{"compound": "SmNi2B2C", "space_group": "I4/mmm", "method": "r2SCAN meta-GGA", "average volume per atom [Å³ per atom]": 11.0}
{"compound": "SnGeTe2", "space_group": "R3m", "system": "temperature: 600, bands: hse06, carriers: electrons, doping: 19", "method": "strained cells' levels (r2SCAN, without spin-orbit coupling)", "conduction-band deformation potential [eV]": 2.8}
{"compound": "Zr2CN", "space_group": "Fd-3m", "method": "DFT (PBEsol)", "incompressibility [GPa]": 253}
{"compound": "Na2SO3", "space_group": "P-3", "method": "optB86b-vdW", "average volume per atom [Å³ per atom]": 13.2, "lab value": "volume 13.10 Å³/atom (diffraction)"}
{"compound": "LaAlWO6", "space_group": "P312", "method": "r2SCAN meta-GGA", "G-modulus [GPa]": 59, "modulus of elasticity in tension [GPa]": 157}
{"compound": "marcasite-type RuTe2", "space_group": "Pnnm", "method": "Boltzmann transport with scattering in proportion to the density of states (r2SCAN's bands fitted to HSE06's, with spin-orbit coupling)", "Seebeck coefficient at 600 K and an electron concentration of 10²¹ cm⁻³ with a scattering rate proportional to the density of states [μV/K]": -70, "S (p-type, 10²¹ cm⁻³, 600 K, 1/τ ∝ DOS) [μV/K]": -13}
{"compound": "LaPd4Au7Hg", "space_group": "Imm2", "method": "r2SCAN meta-GGA", "average volume per atom [Å³ per atom]": 18.6}
{"compound": "WMoO6", "space_group": "P-1", "method": "r2SCAN+U", "G-modulus [GPa]": 46, "modulus of elasticity in tension [GPa]": 98}
{"compound": "Mg2Ge3O8", "space_group": "C2/m", "method": "r2SCAN meta-GGA", "incompressibility [GPa]": 161}
{"compound": "PbAl9P9Te2S36", "space_group": "P1", "method": "HSE06 hybrid DFT", "calculated minimum direct energy gap [eV]": 1.72}
{"compound": "OsBe(11-23) slab", "space_group": "P-6m2", "method": "r2SCAN meta-GGA", "remark": "perhaps lowered by a distortion", "specific surface energy [J m⁻²]": 2.55}
{"compound": "La4Sc3AlO12", "space_group": "P-1", "method": "r2SCAN meta-GGA", "ρ [g/cm^3]": 5.93, "formation energy ΔE_cp relative to the most competing phases [meV/atom]": 23, "energy of cohesion [eV/atom]": 7.03}
{"compound": "MoTe2", "space_group": "R-3m", "system": "temperature: 600, bands: hse06, carriers: electrons, doping: 19", "method": "r2SCAN's bands fitted to HSE06's (with spin-orbit coupling)", "HSE06 band gap of the underlying bands, including spin–orbit coupling [eV]": 1.20}
{"compound": "Sr2Ge", "space_group": "Fm-3m", "system": "(110) surface", "method": "r2SCAN meta-GGA", "specific surface energy [J m⁻²]": 0.59}
{"compound": "delafossite CuInO2", "space_group": "R-3m", "method": "r2SCAN meta-GGA", "ρ [g/cm^3]": 6.39, "formation energy ΔE_cp relative to the most competing phases [meV/atom]": 21, "energy of cohesion [eV/atom]": 4.32}
{"compound": "Be2SiO4", "space_group": "Pnma", "method": "HSE06 hybrid DFT", "calculated band gap [eV]": 8.11, "lab value": "Be2SiO4 (R-3): band gap 8.5 eV (single crystal, 300 K, estimate from VUV reflection and luminescence excitation spectra)"}